Formula & Symmetry & Case & Functional & Remark & Result & observed \\
\hline
C$_{2}$H$_{9}$N$_{4}$S$_{4}$P & No. 9 & - & rVV10 & - & mean electron mass 2.76 m_e & - \\
triclinic CuWO4 & P-1 & +2.4% biaxial strain in the (001) plane, other dimensions held & PET-OMat-S (machine-learned potential) & - & energy relative to the unstrained cell 12.09 meV/atom; mean in-plane stress, positive in tension 6.473 GPa & - \\
HfAuGeSi & No. 129 & - & r²SCAN & - & density of states within about 0.2 eV of the Fermi level 0.393 states/eV per atom & - \\
VInF$_{3}$ & No. 221 & - & GGA-PBEsol & doubtful: the gap is so narrow that the bands may be crossed or inverted & computed band gap 0.06 eV & - \\
Ti$_{3}$NbN & No. 221 & - & r²SCAN & - & bulk modulus 181 GPa & - \\
TiNb$_{3}$Co$_{7}$Cu & No. 160 & under uniaxial strain of -1.5% in the [11$\bar{2}$0] direction & r²SCAN & - & mean transverse strain 0.426 % & - \\
ScHf$_{2}$VC$_{4}$ & No. 10 & -1.5% (010) biaxial strain & mBEEF & - & density of states within about 0.2 eV of the Fermi level 0.170 states/eV per atom & - \\
YFe$_{2}$Ge$_{2}$ & No. 139 & +0.75% (001) biaxial strain & GGA-PBEsol & doubtful & lattice constant c 9.815 Å & unstrained YFe2Ge2 (ThCr2Si2-type tetragonal, I4/mmm): a = 3.968, c = 10.463 Å (X-ray powder diffraction refinement) \\
Fe$_{2}$Co$_{3}$Pd$_{4}$ & No. 12 & - & PBEsol+DMFT & - & largest lasting moment of a d shell in the paramagnet 2.724 μB; largest instantaneous moment of a d shell 2.889 μB & - \\
PtTa2Te6 & P-1 & - & r2SCAN+rVV10 & doubtful: it includes the strain energy of another functional's geometry & energy of formation -0.39 eV/atom & - \\
Pt$_{5}$Si$_{3}$ & No. 55 & - & DFT-LDA & - & density of states within about 0.4 eV of the Fermi level 0.317 states/eV per atom & - \\
CCl$_{3}$F$_{3}$Sn & No. 12 & - & DFT-LDA & - & volume 20.8 Å³/atom & - \\
ScZr$_{4}$Tl$_{5}$ & No. 123 & - & PET-OMat-S (machine-learned potential) & - & energy of formation -0.11 eV/atom & - \\
Sn$_{7}$Si$_{4}$C$_{3}$ & No. 160 & - & PET-OMat-S (machine-learned potential) & - & volume 22.3 Å³/atom & - \\
Ru$_{2}$NiAl$_{4}$ & No. 166 & - & optB86b-vdW & - & volume 14.3 Å³/atom & - \\
Pb$_{2}$SeTe & - & 2D sheet & GW (G₀W₀@r2SCAN) & - & computed smallest direct gap 1.847 eV & - \\
Ga3Al5P7As & R3m & +0.75% biaxial strain in the (0001) plane & GGA-PBEsol & - & computed band gap 1.36 eV & - \\
In2SnF4 & I4/mmm & - & DFT-LDA & without LO-TO splitting & top optical phonon 340 cm-1 & - \\
C$_{28}$H$_{26}$Si$_{2}$ & No. 2 & - & rVV10 & doubtful: the cell isn't fully relaxed & volume 10.4 Å³/atom & volume 11.02 Å³/atom (296 K, diffraction) \\
W$_{2}$VSnS$_{8}$ & No. 44 & -1.5% (010) biaxial strain & PBEsol+DMFT & - & largest lasting moment of a d shell in the paramagnet 0.952 μB; largest instantaneous moment of a d shell 1.941 μB; mass enhancement of the quasiparticles 2.094 & - \\
Sr2AsF & R-3m & - & HSE & - & computed smallest direct gap 1.727 eV & - \\
Al$_{2}$V$_{3}$Mo$_{2}$ & No. 166 & - & GGA-PBEsol & - & density of states within about 0.2 eV of the Fermi level 0.739 states/eV per atom; shear modulus (Hill average) 72.45 GPa; Young's modulus (Hill average) 193.0 GPa; elastic constant C11 314.3 GPa; elastic constant C12 148.2 GPa; elastic constant C13 121.1 GPa & - \\
Ru$_{2}$Co$_{8}$Ni & No. 12 & - & GGA-PBEsol & - & energy of formation 0.11 eV/atom & - \\
MnAu$_{2}$ & No. 139 & - & PBEsol+SOC & - & net moment 1.31 μB/atom & saturation moment per atom 1.16 μB (tetragonal, in a saturating field, field-induced ferromagnetic state, extrapolated to infinite field and 0 K, magnetization) \\